Computed values

Co2NiSi6 (P-3m1), (11-20) surface, 5.6 Å film; LDA; surface energy γ: 1.97 J m⁻²
Ta3NbSi4C8 (P3m1); PET-MAD-S 1.6 (machine-learned potential); G_VRH: 112.2 GPa; Young's modulus E in the Hill approximation: 285.7 GPa; C11: 370.1 GPa; C12: 102.8 GPa; C13: 130.2 GPa; C33: 429.1 GPa
defect chalcopyrite mercury gallium selenide, Br at the Se position, 1 out of 20; r2SCAN; energy of substitution: 0.80 eV
Pb6S5Se (C2/m); HSE06@PBE; calculated minimum vertical band gap: 0.556 eV
MoSi (P-6m2); PBEsol; near-Fermi-level density of states (DOS, window half-width ≈ 0.4 eV): 0.421 states/eV per atom
2H-silicon carbide, (10-10) slab, 16.0 Å film with H-terminated surfaces; HSE06; calculated minimum vertical band gap: 3.942 eV; vs observed: bulk SiC (3C, F-43m): smallest direct gap 5.8 eV (X5v-X1c critical point transition, assigned with band calculation, reflectivity)
TlBi2 (P6/mmm), (11-20) slab, film 11.5 angstroms in thickness; r2SCAN; WF: 3.77 eV
TiTaSi2 (P-6m2), (010) slab, film 7.3 angstroms in thickness; PBEsol; near-Fermi-level density of states (DOS, window half-width ≈ 0.2 eV): 0.813 states/eV per atom
Hf2TiSiO8 (I-4m2); GLLB-SC; calculated band-gap energy: 6.38 eV
KSbO2 (C2/c), (001) slab, film 11.5 angstroms in thickness; LAK; ionization potential: 4.63 eV
LiBGeO4 (I-4), (100) surface, 9.1 Å film; PBE; ionization potential: 7.16 eV
RhCuAl4 (I422), (100) slab, film 12.0 angstroms in thickness; PBEsol; surface energy γ: 1.74 J m⁻²
CsBi2 (Fd-3m), Ge at the Bi position, 1 out of 16; PBEsol; energy of substitution: 0.71 eV
α-alane, (11-20) slab, film 6.6 angstroms in thickness; HSE06; calculated minimum vertical band gap: 3.890 eV; vs observed: bulk AlH3 (R-3c): optical gap 3.72 eV (powder, UV-vis diffuse reflectance absorption edge)
Ti3O2 (R-3c), (10-11) slab, film 8.4 angstroms in thickness; MACE-MPA-0 (machine-learned potential); surface energy γ: 1.71 J m⁻²
SrHf5 (P2/m); PET-OMat-S (machine-learned potential); V/N: 25.2 A^3/atom